Calculated properties

When HfMnO2S2 [Cmmm] (at 16 GPa) is calculated with DFT (PBEsol), the net magnetic moment μ is 0.5 μB/atom.
We ran DFT (r2SCAN) on Nb2WVO8 [Cmm2] and found that its net magnetic moment μ is 0.2 μB/atom.
We ran DFT-LDA on Cr3Fe3Ni2C2 [P-4m2] and found that its net magnetic moment μ is 0.5 μB/atom.
When Hf2TiVO8 [C2/m] (under biaxial strain of -1.6% in the (001) plane) is calculated with DFT (PBE), the net magnetic moment μ is 0.1 μB/atom.
When Cr6PSb5 [R32] is calculated with DFT (r2SCAN), the net magnetic moment μ is 1.4 μB/atom.
We ran DFT (r2SCAN) on SrZrFe4 [F-43m] (at 12 GPa) and found that its net magnetic moment μ is 1.2 μB/atom.
We ran DFT (PBE) on VMn2As12 [C2/c] and found that its net magnetic moment μ is 0.1 μB/atom.
When fct CoPt (antiferromagnetic order between adjacent (110) planes) is calculated with DFT (PBEsol), the net magnetic moment μ is 0.0 μB/atom. In experiments on CoPt (P4/mmm), the net moment is 1.2 μB/atom.
When CoNi2Al3 [P4/mmm] (+2% biaxial strain in the (001) plane, other dimensions held) is calculated with DFT (PBEsol), the net magnetic moment μ is 0.1 μB/atom.
We ran DFT (PBEsol) on a sheet of VSn3S8 (strained +3% along both in-plane axes) (remark: doubtful: the cells may be in different spin or electronic states, so their differences needn't come from the stated change) and found that its net magnetic moment μ is 0.0 μB/atom.
We ran hybrid DFT (HSE06) on HfVSe4 [Cmmm] and found that its net magnetic moment μ is 0.2 μB/atom.
We ran DFT (r2SCAN) on AgNi2Al [P3m1] (-3.6% biaxial strain in the (10-10) plane) and found that its net magnetic moment μ is 0.2 μB/atom.